DFT results

formula  symmetry  system  functional  remark  result  experiment
Mg3CdZn2Te6  P3m1, No. 156  -  PBE  -  θD^el 186.8 K  -
2H-SnS2  P-3m1  -  MACE-MPA-0+D3(BJ) (machine-learned potential)  -  volume per atom 22.2 Å³/atom  -
MgZnO2  P-4m2, No. 115  -  LDA  -  volume per atom 11.5 Å³/atom  -
HfCoNiSi2  I-4m2, No. 119  biaxial ε∥ = -1.2%, (001) plane  PBEsol  -  length of lattice vector a 3.646 Å; lattice constant c 9.789 Å; density 8.989 g/cm³; average nearest-neighbor distance 2.355 Å; shortest Co nearest-neighbour distance 2.237 Å; distance from Co to its farthest first-shell neighbor 2.237 Å  -
BaFe2HfO6  R3, No. 146  biaxial ε∥ = -2%, (10-10) plane  PBE  -  maximum local spin moment 3.713 μ_B; E_strained − E_unstrained 6.958 meV per atom; average in-plane stress (σxx + σyy)/2 (tensile > 0) -4.358 GPa  -
Ge3Si  R3m  +1.2% shear strain between [0001] and [11-20]  B3LYP  -  calculated electronic band gap 1.35 eV  -
MgHgSe2  P3m1  -0.75% uniaxial strain along [1-100]  vdW-DF-cx  -  lowest zone-center optical phonon frequency (negative if imaginary) 33.37 cm-1  -
LaVO3  Pm-3m, No. 221  at a pressure of 2 GPa  PBE  -  length of lattice vector a 3.902 Å; density 6.645 g/cm³; average nearest-neighbor distance 2.113 Å; average distance from the V site to its 6 nearest neighbors 1.951 Å  LaVO3 (perovskite, Pm-3m) at ambient pressure: a = 3.91 Å
Ga4AlP5  R3m, No. 160  -  r2SCAN  -  me* 0.35 m_e  -
MgAl2  P-3m1  -  PET-OMat-S (machine-learned potential)  -  ΔEf 0.04 eV per atom  -
SnGe2O6  C2, No. 5  biaxial ε∥ = -1%, (010) plane  MACE-MPA-0 (machine-learned potential)  -  E_strained − E_unstrained 0.699 meV per atom; average in-plane stress (σxx + σyy)/2 (tensile > 0) -0.726 GPa  -
AlGaN2  P4/mmm  +0.5% uniaxial strain along [110]  PBE+D3(BJ)  -  lowest zone-center optical phonon frequency (negative if imaginary) 219.7 cm-1; ε∞ (isotropic average) 6.513  Al0.5Ga0.5N (alloy, P63mc): electronic permittivity 4.4 (film, in the basal plane, infrared ellipsometry)
MgZnSe2  P-4m2, No. 115  -  PBEsol  -  lowest zone-center optical phonon frequency (negative if imaginary) 68.97 cm-1  -
Li5TaO5  C2/m, No. 12  under uniaxial strain of +1.5% in the [100] direction, other dimensions fixed  vdW-DF-cx  -  E_strained − E_unstrained 1.135 meV per atom; axial stress under uniaxial loading (tensile positive) 2.400 GPa  -
HfTaSi2  Cmmm, No. 65  -  r2SCAN  -  DOS near EF (about ±0.2 eV) 0.441 states/eV per atom; average vF 5.602 10⁵ m/s  -
In2GaAlO6  P-6m2, No. 187  biaxial ε∥ = +1.2%, (0001) plane  PBEsol  without LO-TO splitting  highest phonon wavenumber at q = 0 (without LO–TO splitting) 725 cm-1  -